DFT results

Crystal	Space group	System	Theory	Remark	Result	expt.
MgLiCsCl$_{4}$	#173	-	r2SCAN	-	volume 33 Å³/atom	-
MnFeO3	Cc	-	r²SCAN+U	-	formation energy -1.8 eV/atom	-
Mo$_{2}$RhTe$_{4}$	#1	-	HSE06+D3	-	net magnetic moment 0.0 μB/atom	-
Cu2MnHfS4	Pmc21	-	r²SCAN+rVV10	-	largest atomic moment 4.17 μB; magnetisation 0.00 T; lead of parallel spins over the best other order -29 meV per magnetic atom	-
CaCSbF	Pm	-	r2SCAN	-	net magnetic moment 0.0 μB/atom	-
BiAlMo$_{2}$Nb$_{4}$	#47	-	HSE06	-	calculated band gap 0.0 eV	-
W$_{2}$HfO$_{6}$	#60	-	r2SCAN	-	formation energy -2.6 eV/atom	-
Cr2WO6	Pbcn	-	r²SCAN+U	-	volume 10 Å³/atom	Cr2WO6 (P42/mnm): volume = 10.35 Å³/atom (diffraction)
CoSi	#14	spin polarization neglected	r2SCAN	-	volume 11 Å³/atom	-
NiBi$_{6}$Sr$_{5}$O$_{12}$Br$_{6}$	#38	-	r2SCAN	-	electronic permittivity by r2SCAN 4.42	-
TcHo$_{4}$Rb$_{4}$Ge	#11	-	r2SCAN	4f moments left out; the magnetic order is undecided	net magnetic moment 0.0 μB/atom	-
Ta$_{2}$O$_{5}$	#141	-	r²SCAN+U+rVV10	-	formation energy -3.1 eV/atom	Ta2O5 (β, orthorhombic): formation enthalpy = -2045.3 kJ/mol
V$_{3}$O$_{7}$	#15	-	r2SCAN	the magnetic order is undecided	net magnetic moment 0.1 μB/atom	-
RhZnLa$_{2}$Se$_{6}$	#1	-	r²SCAN+rVV10	-	formation energy -1.4 eV/atom	-
AlGaS$_{3}$	#9	-	r²SCANh	-	formation energy -1.1 eV/atom	-
Ba$_{5}$GeN$_{2}$	#62	-	r2SCAN	-	density 5.30 g/cm³; energy above competing phases 90 meV/atom; cohesive energy 3.51 eV/atom	-
Cr$_{2}$Re$_{4}$O$_{16}$(O$_{2}$)·12H$_{2}$O	#2	-	r²SCAN+rVV10	-	largest atomic moment 2.30 μB; magnetisation 0.00 T; lead of parallel spins over the best other order -13.2 meV per magnetic atom	-
SrNa$_{2}$Si$_{4}$	#121	-	r2SCAN	-	density 2.28 g/cm³; energy above competing phases 135 meV/atom; cohesive energy 3.32 eV/atom	-
AlPd$_{6}$FeB	#75	-	r2SCAN	-	density 9.66 g/cm³; energy above competing phases 47 meV/atom; cohesive energy 4.72 eV/atom; states at Fermi level 0.35 per eV per atom	-
Mn$_{2}$V	#164	-	r2SCAN	-	calculated band gap 0.0 eV	-
HfGe$_{4}$Bi$_{5}$	#1	-	r²SCAN+rVV10	-	net magnetic moment 0.0 μB/atom	-
Rb$_{7}$Si$_{2}$O$_{10}$N	#146	start: HSE06	GW (G0W0 from HSE06)	-	calculated band gap 4.1 eV	-
AuBaKTe	#129	-	HSE06	-	calculated least direct gap 2.41 eV; calculated band gap with spin-orbit coupling 1.95 eV	-
Au$_{2}$O$_{3}$Se$_{3}$S	#14	-	r²SCAN+rVV10	-	calculated band gap 0.7 eV	-